[HSE06@PBE] Ge2O5W (C2/m, monoclinic): calculated E_g (direct) = 4.076 eV
[DFT-PBE] AlInO6Zn3 (R3m, rhombohedral): calculated E_g (direct) = 0.370 eV
[HSE06@PBE] Br2O11Te6 (Cmcm, orthorhombic): calculated E_g (direct) = 3.648 eV
[HSE06@PBE] Al2BiSb (P-4m2, tetragonal): calculated E_g (direct) = 0.927 eV
[HSE06@PBE] Ba2ZrSnO6 (Fm-3m): calculated E_g (direct) = 5.586 eV; vs measured: BaZr0.5Sn0.5O3 (alloy, Pm-3m): band gap = 4.2 eV (UV-vis diffuse reflectance at room temperature)
[DFT-PBEsol] YCuTe2 (P3m1), +2.4% biaxial strain in the (10-10) plane, other dimensions held: calculated E_g (direct) = 1.152 eV
[r²SCAN+D3(BJ)] hydrogen (H) (Cmmm, orthorhombic): calculated E_g (direct) = 9.480 eV; vs measured: H2 (solid, P63/mmc): band gap = 15.0 eV (solid molecular hydrogen)
[DFT-PBEsol] AlPO4 (I-4): calculated E_g (direct) = 5.741 eV
[HSE06@PBE] ordered Ba0.5Sr0.5ZrO3 (Amm2, orthorhombic), +3.6% biaxial strain in the (001) plane, other dimensions held: calculated E_g (direct) = 5.231 eV
[GLLB-SC] BiCuP2Se6 (P-31c, trigonal), +1.5% uniaxial strain along [11-20]: calculated E_g (direct) = 1.719 eV; vs measured: unstrained BiCuP2Se6 (P-31c): band gap = 1.2 eV (powder, 295 K, diffuse reflectance)
[HSEsol] N2OTi2 (Cmc21, orthorhombic): calculated E_g (direct) = 3.236 eV
[DFT (LDA)] ordered InSe0.75S0.25 (P3m1, trigonal): calculated E_g (direct) = 0.280 eV
[DFT-PBE] ilmenite NaBiO3 (R-3): calculated E_g (direct) = 1.225 eV
[GW (G₀W₀@PBE)] GeSi5 (P31m, trigonal): calculated E_g (direct) = 1.319 eV
[WC] wurtzite indium phosphide: calculated E_g (direct) = 0.622 eV; vs measured: InP (P63mc): band gap = 1.42 eV (nanostructure, 300 K, photoluminescence)
[HSE06@PBE] antimony sulfide (Sb2S3), sheet: calculated E_g (direct) = 1.887 eV
[HSE06@PBE] C3Si (P3m1, trigonal): calculated E_g (direct) = 3.955 eV
[GW (G₀W₀@PBE)] O7ScSi2Y (C2, monoclinic): calculated E_g (direct) = 7.673 eV
[GW (G₀W₀@PBE)] CuPt-ordered GaAlAs2 (R3m): calculated E_g (direct) = 1.474 eV
[PBE0@PBE] MgZrN2 (R-3m): calculated E_g (direct) = 3.975 eV
[HSEsol] SnO, sheet, +1.2% uniaxial strain along a shortest lattice vector: calculated E_g (direct) = 4.013 eV
[HSE06@PBE] zirconium diselenide (ZrSe2) (P21/c, monoclinic): calculated E_g (direct) = 1.447 eV; vs measured: ZrSe2 (P-3m1): smallest direct gap = 1.61 eV
[GW (G₀W₀@PBE)] Ga2AlP2As (P3m1), +2% uniaxial strain along [1-100]: calculated E_g (direct) = 2.149 eV
[LDA+U] ordered Zr0.25Ti0.75O2 (C222, orthorhombic), +3% biaxial strain in the (010) plane: calculated E_g (direct) = 2.338 eV